Computed values

At the DFT (r2SCAN) level, ZnCdSe₂ (space group I4̄2d) shows a bulk modulus of 59 GPa.
According to DFT (PBE), Ti₂NBr (space group P6̄m2) has a bulk modulus of 124 GPa.
At the SevenNet-l3i5 (machine-learned potential) level, Ga₂ZnS₂Se₂ (space group C2) shows a bulk modulus of 40 GPa.
According to PBE+D3(BJ), In₄Se₃S (space group P3m1) has a bulk modulus of 28 GPa.
According to DFT (PBE), rock-salt vanadium carbide (space group Fm3̄m) has a bulk modulus of 309 GPa.
According to DFT (PBE), manganese diselenide (space group Fd3̄m) has a bulk modulus of 33 GPa. In experiments on MnSe2 (Pa-3), the bulk modulus is 56.1 GPa (powder, synchrotron X-ray diffraction in a diamond-anvil cell).
At the SevenNet-l3i5 (machine-learned potential) level, titanium orthosilicate (space group Pmma) shows a bulk modulus of 108 GPa.
According to MACE-MPA-0+D3(BJ) (machine-learned potential), Ga₃LuO₆ (space group R3) has a bulk modulus of 182 GPa.
According to MEAM (force field), manganese (space group Im3̄m) has a bulk modulus of 136 GPa. Experimentally, Mn (I-43m) has a bulk modulus of 131 GPa (powder, X-ray diffraction in a diamond anvil cell to 42 GPa).
According to PET-OMAD-S (machine-learned potential), ZnCd₂S₂Se (space group P3m1) has a bulk modulus of 60 GPa.
According to PET-OMAD-S (machine-learned potential), Pb6C5Ge (space group Pmm2) has a bulk modulus of 79 GPa.
At the DFT (PBE) level, Al₂NiW (space group Fm3̄m) shows a bulk modulus of 162 GPa.
At the SevenNet-0 (machine-learned potential) level, In₂Sc₅N₇ (space group C2/m) shows a bulk modulus of 182 GPa.
At the PET-OMAD-S+D3(BJ) (machine-learned potential) level, Li₂BaS₂ (space group P3̄m1) shows a bulk modulus of 44 GPa.
At the PET-OMat-S (machine-learned potential) level, Ga₂InN₂Sb (space group Imm2) shows a bulk modulus of 77 GPa.
At the DFT (PBEsol) level, NaCl-type cadmium telluride shows a bulk modulus of 56 GPa. As measured, CdTe (Fm-3m) has a bulk modulus of 68.7 GPa (6-coordinate, high-pressure phase).
At the DFT (PBEsol) level, BiNa₃Se₄ (space group I4̄3m) shows a bulk modulus of 21 GPa.
According to SevenNet-0 (machine-learned potential), PbSrHf2O6 (space group Fm-3m) has a bulk modulus of 167 GPa.
At the MACE-MPA-0+D3(BJ) (machine-learned potential) level, Bi₃SbS₆ (space group R3̄m) shows a bulk modulus of 31 GPa.
According to rVV10, germanium monosulfide (space group Pnma) (keeping the GeSe lattice) has a bulk modulus of 12 GPa. In the lab, unstrained GeS (alpha-SnS type, Pnma) shows a bulk modulus of 40.7 GPa.
At the DFT (PBE) level, gallium phosphide (keeping the GaAs lattice) shows a bulk modulus of 41 GPa. Experimentally, unstrained GaP (cubic, F-43m) has a bulk modulus of 89 GPa.
According to MACE-MPA-0 (machine-learned potential), W₂HfN₃ (space group I4/mmm) has a bulk modulus of 333 GPa.
At the SevenNet-0 (machine-learned potential) level, Ca₂Sr₂As₂O (space group Imm2) shows a bulk modulus of 43 GPa.
According to DFT (PBEsol), Al₂InN₃ (space group P3m1) (keeping the GaAl₂N₃ lattice) has a bulk modulus of 268 GPa.